Within r²SCAN, GdRu2Si2 (I4/mmm) is found to have a bulk elastic modulus of 155 GPa.
MnC2O4·2H2O (C2/c) was studied in r2SCAN+U+rVV10, where its bulk elastic modulus equals 32 GPa.
Within r2SCAN+rVV10, orthorhombic GdMnSc22Se24Te12 (Pmm2) is found to have a bulk elastic modulus of 47 GPa.
cubic Al4GaS8 (F-43m) was studied in r2SCAN+rVV10, where its bulk elastic modulus equals 74 GPa.
Within GGA-PBEsol, AgAl2O4 (P21/m) is found to have a bulk elastic modulus of 119 GPa.
Within r2SCAN+rVV10, monoclinic C2Cl10KLa5 (P21/c) is found to have a bulk elastic modulus of 40 GPa.
Within r²SCAN, cubic AlBeFeNb (F-43m) is found to have a bulk elastic modulus of 189 GPa.
trigonal N2OSrZr2 (P-3m1) was studied in r²SCAN, where its bulk elastic modulus equals 168 GPa.
Within r2SCAN+D4, triclinic As4BiO20Sb3 (P1) is found to have a bulk elastic modulus of 60 GPa.
HfMoN (P4/nmm) was studied in r²SCAN, where its bulk elastic modulus equals 268 GPa.
triclinic Hf6O14Te (P-1) was studied in r²SCAN, where its bulk elastic modulus equals 157 GPa.
Within r2SCAN+U, BeCr2O4 (Pnma) is found to have a bulk elastic modulus of 222 GPa.
Within r²SCAN, orthorhombic AlHf4N2 (Cmcm) is found to have a bulk elastic modulus of 185 GPa.
Within r²SCAN, monoclinic AlO4ScZn (P2/m) is found to have a bulk elastic modulus of 188 GPa.
orthorhombic Y2Zn (Pnma) was studied in r²SCAN, where its bulk elastic modulus equals 54 GPa.
Within r²SCAN, monoclinic GeIn2N4Zn (Pc) is found to have a bulk elastic modulus of 159 GPa.
rhombohedral Bi7Cl2Se2Te8 (R-3m) was studied in r2SCAN+rVV10, where its bulk elastic modulus equals 26 GPa.
orthorhombic K2Na4O6 (Pbca) was studied in r2SCAN+rVV10, where its bulk elastic modulus equals 49 GPa.
Within r²SCAN, orthorhombic Cd2Pd5Th (Pbam) is found to have a bulk elastic modulus of 123 GPa.
tetragonal IrMoPt2 (I4/mmm) was studied in r²SCAN, where its bulk elastic modulus equals 305 GPa.
Within r²SCAN, monoclinic Ir2Mo6N3Os7 (Cm) is found to have a bulk elastic modulus of 376 GPa.
Within r²SCAN, rhombohedral B2CLa (R-3m) is found to have a bulk elastic modulus of 142 GPa.
Within r²SCAN, monoclinic CsPdSe (C2/m) is found to have a bulk elastic modulus of 23 GPa.
Zr5AsP3 (Cm) was studied in r²SCAN, where its bulk elastic modulus equals 105 GPa.
Within r2SCAN+rVV10, rhombohedral LiSbTe2 (R-3m) is found to have a bulk elastic modulus of 35 GPa.
Within r²SCAN, orthorhombic Al2CS (Pna21) is found to have a bulk elastic modulus of 120 GPa.
tetragonal MoScW2 (P4/nmm) was studied in GGA-PBEsol, where its bulk elastic modulus equals 155 GPa.
orthorhombic Al2InO6Sc (Pna21) was studied in r²SCAN, where its bulk elastic modulus equals 166 GPa.
Within r2SCAN+rVV10, Bi2O2Te (I4/mmm) is found to have a bulk elastic modulus of 84 GPa.
cubic O8Sr6Th (Fm-3m) was studied in r²SCAN, where its bulk elastic modulus equals 82 GPa.
monoclinic Cu2HfI6 (P21/c) was studied in r2SCAN+rVV10, where its bulk elastic modulus equals 14 GPa.
Within r²SCAN, rhombohedral LaAlO3 (R-3c) is found to have a bulk elastic modulus of 201 GPa. Experimentally, it has a bulk modulus of 190 GPa.